DFT results

α-BaZn2As2 (Pnma) by r2SCAN meta-GGA → unit-cell parameter a 10.026 Å, b-axis lattice constant 4.254 Å, cell parameter along the c axis 10.865 Å [measured: a = 10.01, b = 4.246, c = 10.91 Å (diffraction, on the paper's own axes)]
antifluorite Mg₂Ge (#225) by OFR2 → calculated band gap Eg 0.3 eV [measured: band gap 0.54 eV (polycrystal)]
La5Si3 (I4/mcm) by BEEF-vdW → magnetic moment per atom 0.0 μ_B/atom
cristobalite-type BPO₄, with r2SCAN cell and atomic positions by HSE06 hybrid DFT (remark: on the structure from r²SCAN, of the electrons alone, at long wavelengths) → refractive index 1.58, Δn 0.00603 [measured: refractive index 1.597 (high-cristobalite type, at 589 nm, mean index), size of the birefringence 0.0052 (at 1014 nm)]
monoclinic GaTe (C2/m) by vdW-DF-cx → volume per atom 30 Å^3/atom [measured: volume 29.94 Å³/atom (diffraction)]
H-form P₄O₁₀ by r2SCAN meta-GGA → formation energy per atom -2.0 eV per atom [measured: formation enthalpy -2984 kJ/mol (hexagonal, 298 K)]
alpha-KLuW₂O₈ by LAK → calculated lowest direct bandgap 4.28 eV
Cs₂CdGe₃Se₈ (#19) by vdW-DF-cx → unit-cell parameter a 7.676 Å, b-axis lattice constant 12.416 Å, cell parameter along the c axis 17.855 Å [measured: a = 7.705, b = 12.682, c = 17.821 Å (293 K, diffraction, on the paper's own axes)]
cubic In₂O₃ by DFT (PBE) → unit-cell parameter a 10.286 Å [measured: a = 10.11 Å (cubic)]
alpha-VIr (#65) by RPBE → magnetic moment per atom 0.0 μ_B/atom
L21 Ru₂VGe by r2SCANh (remark: in its own antiferromagnetic order) → magnetic moment per atom 0.0 μ_B/atom
AlB2-type TbB₂ by B3LYP → unit-cell parameter a 3.316 Å, cell parameter along the c axis 3.932 Å [measured: a = 3.29, c = 3.878 Å (AlB2 type)]